Task: estimate the PET-OMat-S (machine-learned potential) result for CrNiGe (space group P63/mmc) (remark: not the ground state).
Answer: shear modulus (Hill average) 69.12 GPa, Young's modulus (Hill average) 172.5 GPa, elastic constant C11 306.9 GPa, elastic constant C12 155.2 GPa, elastic constant C13 47.96 GPa and elastic constant C33 106.0 GPa

Task: estimate the HSE result for La5As4P (space group I4/mmm) (remark: doubtful: the gap is so narrow that the bands may be crossed or inverted).
Answer: calculated smallest direct gap 0.162 eV

Task: estimate the HSE result for cubic Rb$_{2}$PdH$_{6}$ (space group #225) (-1% biaxial strain in the (001) plane).
Answer: calculated band gap 4.5 eV

Task: estimate the r²SCAN result for monoclinic MgSc$_{2}$HfN$_{4}$ (space group #10).
Answer: median energy of the optical transitions 5.081 eV

Q: What does optPBE-vdW give for monoclinic Fe$_{2}$Co$_{3}$Pd$_{4}$ (space group #12)?
A: The density of states within about 0.2 eV of the Fermi level is 0.927 states/eV per atom, the spin polarisation near the Fermi level is -71.45 % and the largest spin moment on one atom is 2.866 μB.

In the lab, Te (P3121) shows a volume of 34.00 Å³/atom (diffraction).
Q: What does r²SCAN+D3(BJ) give for monoclinic Te (space group #4)?
A: The volume is 37 Å³/atom.

Q: What does PET-OMat-S (machine-learned potential) give for Li2NiIn (space group F-43m) (on the lattice of Li2PtIn)?
A: The bulk modulus is 37 GPa.

Task: estimate the PBEsol+DMFT result for orthorhombic Co$_{2}$N (space group #60).
Answer: largest lasting moment of a d shell in the paramagnet 0.304 μB, largest instantaneous moment of a d shell 1.542 μB and mass enhancement of the quasiparticles 1.637